Crystal, Space group, System, measured, Theory, Remark, Highest phonon wavenumber at q = 0 (without LO–TO splitting) [1/cm]
rutile SnO₂, -, -0.8% uniaxial strain along [110], unstrained SnO2 (P42/mnm): highest zone-centre phonon 781 cm⁻¹ (Raman), HISS, without LO-TO splitting, 823
Hf₄AuC₂As, P6̄m2, -, -, PET-OMat-S (machine-learned potential), without LO-TO splitting, 529
Ni₄Au, C2/m, -, -, PBEsol, doubtful: it relaxed to a cell whose proportions differ from the given one's by over 8%; without LO-TO splitting, 293
Ca₂PdAu, Fm3̄m, -, -, PBEsol, without LO-TO splitting, 216
MgTaI4, R-3m, -, -, rVV10, without LO-TO splitting, 293
ZnAlSbTe, R3m, -, -, PBEsol, without LO-TO splitting, 320
ZnO, I4/m, -, "ZnO (P63mc): highest zone-centre phonon 552 cm⁻¹ (the silent B1 mode, at 10 K, by inelastic neutron scattering, on a single crystal)", PBEsol, without LO-TO splitting, 635
Cd₂MgSTe₂, Imm2, -, -, PBEsol, without LO-TO splitting, 310